Calculated properties

BaGa₂In₂O₇ in R32 by r2SCAN => formation enthalpy -1.87 eV atom⁻¹
TiSb in P213 by r2SCAN => formation enthalpy -0.54 eV atom⁻¹; vs experiment: TiSb (P63/mmc): formation enthalpy -127 kJ/mol, or -0.656 eV per atom (give or take 0.025, at 298 K, by direct synthesis calorimetry)
BaYGe₂ in Cmcm by PBEsol => formation enthalpy -0.76 eV atom⁻¹
Au₃Ni₄ in C2/m by mBEEF (remark: doubtful: it includes the strain energy of another functional's geometry) => formation enthalpy 0.04 eV atom⁻¹
Ge₃NbO₈ in Cmmm by HSE06 (remark: doubtful: it includes the strain energy of another functional's geometry) => formation enthalpy -1.35 eV atom⁻¹
Y₂NiPdSi in Imm2 by PBEsol => formation enthalpy -0.81 eV atom⁻¹
TaNbC2 in Cm by PBEsol => formation enthalpy -0.66 eV atom⁻¹
Ti3CrN4 in R-3m by rMS-RPBEl (remark: doubtful: it includes the strain energy of another functional's geometry) => formation enthalpy -1.30 eV atom⁻¹
CuNi3Au3In3 in P3m1 by PET-OMat-S (machine-learned potential) => formation enthalpy -0.07 eV atom⁻¹
MgSc2SiO6 in P-6m2 by PBEsol => formation enthalpy -3.03 eV atom⁻¹
AgHg₂GaTe₄ in I-42m by SCAN (remark: doubtful: it includes the strain energy of another functional's geometry) => formation enthalpy -0.22 eV atom⁻¹
La3In2Ge4 in C2/m by r2SCAN => formation enthalpy -0.69 eV atom⁻¹
In3Ga4N4As3 in R3m by r2SCAN => formation enthalpy -0.10 eV atom⁻¹
CoRh₃Sb₄S₄ in R3 by PBEsol => formation enthalpy -0.60 eV atom⁻¹
ordered Cu₂HgSi₀.₅Ge₀.₅S₄ in Amm2 by LDA (remark: doubtful: it includes the strain energy of another functional's geometry) => formation enthalpy -0.45 eV atom⁻¹
Ca₄N₂HBr in R-3m by r2SCAN => formation enthalpy -1.32 eV atom⁻¹